Calculated properties

crystal, space group, system, functional, volume [A^3/atom], experimental value
beta-Ga2Se3, Cc, -, optB88-vdW, 25, volume 24.56 Å³/atom (diffraction)
Cd₃SSe₂, "I-4m2, No. 119", -, PET-OMat-S (machine-learned potential), 29, -
Zr3NbN4, I4/mmm, -, DFT-HSE06, 12, -
TaRhRu, "P6₃/mmc, No. 194", -, PET-OMat-S (machine-learned potential), 15, -
Zr2C, P-3m1, -, DFT-r2SCAN, 17, -
Hf₂Se, "P6₃/mmc, No. 194", -, SevenNet-0 (machine-learned potential), 21, -
La₂PtPdP₂, "P-6m2, No. 187", +2% (0001) biaxial strain, DFT-HSE06, 21, -
TlK₄CuO₂S, "P4/mmm, No. 123", -, DFT-PBEsol, 26, -
ZnAu2Sn, Fm-3m, -, DFT-PBEsol, 18, -
YZrTe, "P4/nmm, No. 129", -, DFT-r2SCAN, 25, -
GdAgGa₂Al, "I-4m2, No. 119", -, DFT-HSE06, 19, -
Sc₄Co, "I4/m, No. 87", -0.5% (100) biaxial strain, DFT-PBEsol, 20, -
BaCa₂Br₆, "P-31m, No. 162", uniaxial strain ε = +2.4% along [0001], DFT-PBEsol, 36, -
OsGa₃, "P4₂/mnm, No. 136", at a pressure of 3 GPa, DFT-r2SCAN, 17, -
PdNiAuIn, Pmmm, -2% biaxial strain in the (001) plane, AM05, 15, -
Zn₃TeO₂, "Cmc2₁, No. 36", -, PET-MAD-S 1.6 (machine-learned potential), 16, -